First-principles data

Compound  Symmetry  System  Method  Result  lab value
Mo2S3Se  Pmc21  neutral Se-on-S antisite (site 2 of 3), 24-atom cell  r2SCAN meta-GGA  calculated widest gap near the Fermi level 0.936 eV; calculated gap between filled and empty levels 0.936 eV  Mo2S3Se (alloy, P63/mmc): optical gap 1.79 eV (1 layer, photoluminescence)
Pt$_3$Ga  I4/mcm  -  r2SCAN meta-GGA  lattice constant a 5.497 Å; lattice constant c 7.928 Å; density 18.16 g/cm³; mean distance to the nearest neighbour 2.600 Å; shortest distance between two atoms 2.550 Å  a = 5.492, c = 7.81 Å (γ1', SiU3 type)